Calculated properties

We ran DFT (PBE) on a (10-10)-oriented rhombohedral Ba3Al3SiGe2 surface (No. 155) (8.7 Å slab) and found that its work function is 3.29 eV.
We ran AM05 on tetragonal Zn2SO (No. 115) (remark: doubtful: it includes the strain energy of another functional's geometry) and found that its energy of mixing from ZnO and ZnS in the F-43m structure is 99.51 meV/atom.
We ran SCAN on wurtzite BeO (P63mc) and found that its calculated smallest direct gap is 8.491 eV. As measured, it has a band gap of 10.6 eV (wurtzite).
We ran DFT (PBEsol) on high quartz (silica) (remark: doubtful) and found that its hole mass (harmonic mean over directions) is 2.772 m_e.
When a sheet of Sn2Ge2SeTe3 (Pm) (1 layer) is calculated with rev-vdW-DF2 (remark: doubtful), the cleavage energy is 0.45 J/m².
We ran PBE+D3(BJ) on wurtzite cadmium sulfide (No. 186) and found that its calculated smallest direct gap is 1.192 eV. In the lab, it shows a band gap of 2.42 eV (wurtzite, at Γ).
We ran vdW-DF-cx on Sn2GeSe6 (C2/m) (remark: doubtful: it includes the strain energy of another functional's geometry) and found that its formation energy is -0.29 eV per atom.
When a two-dimensional crystal of monoclinic tungsten molybdenum selenide (WMoSe4) (No. 12) (1 layer thick) is calculated with HSE06@PBE, the electron affinity is 3.27 eV.